formula, space group, case, measured, theory, remark, result
intermetallic TiAg₄Al, No. 65, -, -, PBEsol, -, average volume per atom 16 Å3/atom
Lu₄O₃S₅, No. 8, -, -, LDA, doubtful: it includes the strain energy of another functional's geometry, formation energy from the elements -2.3 eV/atom
caesium silver iron chloride double perovskite, -, -, -, r2SCAN, not the ground state; doubtful, direction-averaged hole mass m_h (harmonic mean) 0.718 m₀
alpha-GeTe, R3m, "Sn substituting for Ge, 1 in 27", -, AM05, doubtful: it includes the strain energy of another functional's geometry, substitutional energy -0.3 eV
intermetallic Zr₅FePt₂(100) surface, No. 55, film 7.2 angstroms in thickness, -, r2SCAN, -, surface energy 1.5 J/m^2
intermetallic La₃Cu₂Sn₂(100) surface, No. 71, film 8.8 angstroms in thickness, -, LDA, doubtful: it includes the strain energy of another functional's geometry, surface energy 1.1 J/m^2
Cu₂Sb₂Se₅, No. 12, "freestanding sheet, 1L", -, LDA, -, workfunction 5.6 eV
Ta2V3Sn, P63/mmc, -, -, HSE06, -, formation energy from the elements -0.1 eV/atom
platinum nickel boride (Pt₂Ni₃B₂), No. 12, "(110) surface, film 8.4 angstroms in thickness", -, r2SCAN+rVV10, -, workfunction 5.4 eV
AgBi₃Br₂O₄(110) surface, No. 38, film 3.9 angstroms in thickness, -, HSE06, doubtful: it includes the strain energy of another functional's geometry, surface energy 0.4 J/m^2
calcium gold antimonide (Ca₆AuSb₂), No. 189, -, -, r2SCAN+SOC, doubtful: it includes the strain energy of another functional's geometry, formation energy from the elements -0.9 eV/atom
barytocalcite BaC₂CaO₆(010) surface, -, film 7.8 angstroms in thickness, -, HISS, -, calculated E_g^dir 6.332 eV
hafnium zirconium oxide (HfZrO), No. 156, "(11-20) surface, film 4.8 angstroms in thickness", -, r2SCAN, -, surface energy 2.0 J/m^2
titanium niobium carbide (Ti₅NbC₃), No. 12, "Hf dopant on a Ti site (site 2 of 4), 1 out of 20", -, r2SCAN+SOC, doubtful: it includes the strain energy of another functional's geometry, substitutional energy 0.2 eV
rubidium lithium copper arsenide (RbLiCuAs), No. 11, -, -, HSE06, -, formation energy from the elements -0.5 eV/atom
La3Al2Sn2, Immm, "(010) surface, 6.8 Å film", -, HSE06, -, calculated VBM–CBM gap 0.0 eV
intermetallic MgCu₂In, No. 194, "neutral Mg on the Cu site, 32 atoms per supercell", -, OFR2, -, N(E) within ~0.4 eV of E_F 0.281 states/eV per atom
intermetallic Ca₂Cu₃Ga₂, No. 12, "Zn dopant on a Ga site, 1 out of 8", -, r2SCAN, -, N(E) within ~0.4 eV of E_F 0.435 states/eV per atom
Cd₂Mg₂SeTe₃, No. 25, -, -, r2SCAN, -, unit cell dimension a 4.532 Å; unit-cell parameter b 9.071 Å; c lattice constant 6.341 Å
ZnCN2, R-3m, -, ZnCN2 (I-42d): band gap 4.32 eV (indirect gap), GW (G0W0 from HSE06), -, calculated VBM–CBM gap 4.4 eV
intermetallic NiAu₂Zn₂, No. 12, -, -, vdW-DF2, -, N(E) within ~0.2 eV of E_F 0.414 states/eV per atom
LuNbO₈Si₂, No. 82, "Al dopant on a Si site (site 2 of 2), 1 out of 8", -, PBEsol, -, substitutional energy 2.0 eV
intermetallic Sr₇Au₃, No. 186, "neutral Sr monovacancy (site 2 of 3), 40 atoms per supercell", -, mBEEF, -, N(E) within ~0.4 eV of E_F 0.761 states/eV per atom
zirconium tin carbide (Zr₅Sn₃C), No. 193, "Sb dopant on a Sn site, 1 out of 12", -, r2SCAN+rVV10+SOC, doubtful: it includes the strain energy of another functional's geometry, substitutional energy -0.5 eV